Hf3Zr2N5 [I4/mmm] by MACE-MPA-0 (machine-learned potential) => minimum optical phonon frequency ω_min at the Γ point (imaginary modes negative) 73.75 cm^-1
LaPd5 [P6/mmm], +1.5% biaxial strain in the (0001) plane by PBEsol => DOS within ~0.2 eV of E_F 0.864 states/eV per atom
Rb2SrPbBr6 [P2_1/c], -2.4% uniaxial strain along [100] by LDA => calculated E_g (direct) 2.453 eV
Pt2SSe2Te [Pm], -3.6% biaxial strain in the (100) plane by PBE+D3(BJ) => DOS within ~0.2 eV of E_F 0.247 states/eV per atom, strain energy E_s 30.83 meV atom⁻¹, average in-plane normal stress (+ tensile, − compressive) -6.536 GPa
MgZnSnO4 [Imma] by PBEsol => atomic volume 11.7 Å³/atom
1T-NbTe2 [P-3m1] by r²SCAN (remark: doubtful: it includes the strain energy of another functional's geometry) => E_form -0.47 eV atom⁻¹
Ga8Se5S3 [Cm] by HSE06@PBE => calculated band gap 2.03 eV
Ru2Ni3Zn [P4/mmm] by MS2 (remark: doubtful: it includes the strain energy of another functional's geometry) => E_form 0.04 eV atom⁻¹
WTeMo2O12 [I4mm], +1% biaxial strain in the (001) plane by PBE => m_e* 0.37 m_e
TiWRu3Ni3 [Pmm2], +4.5% biaxial strain in the (100) plane, other dimensions held by PBE => calculated band gap 0.00 eV
fluorite-type NiSi2, -2.4% uniaxial strain along [001] by RPBE => DOS within ~0.2 eV of E_F 0.305 states/eV per atom, Fermi velocity averaged over the Fermi surface 6.760 10⁵ m/s, strain energy E_s 1.820 meV atom⁻¹, uniaxial stress (tension positive) -1.565 GPa
Hf3Ta2Nb2N7 [R3m] by PBE => DOS within ~0.4 eV of E_F 0.377 states/eV per atom
TaWMo2 [P2/m], +2% biaxial strain in the (001) plane by r²SCAN (remark: doubtful) => strain energy E_s 16.72 meV atom⁻¹
MgZn3O4 [P3m1], +1.6% biaxial strain in the (0001) plane, other dimensions held by GW (G₀W₀@PBEsol) => calculated E_g (direct) 2.441 eV [measured: Mg0.25Zn0.75O (alloy, wurtzite, P63mc): band gap 3.8 eV (film, 300 K, optical absorption)]
Ga5AlSb6 [P3m1] by HSE06@PBE => calculated E_g (direct) 0.717 eV
LiNbO3-type MgSiO3, -2.4% uniaxial strain along [1-100], other dimensions held by PBEsol (remark: doubtful) => strain energy E_s 7.488 meV atom⁻¹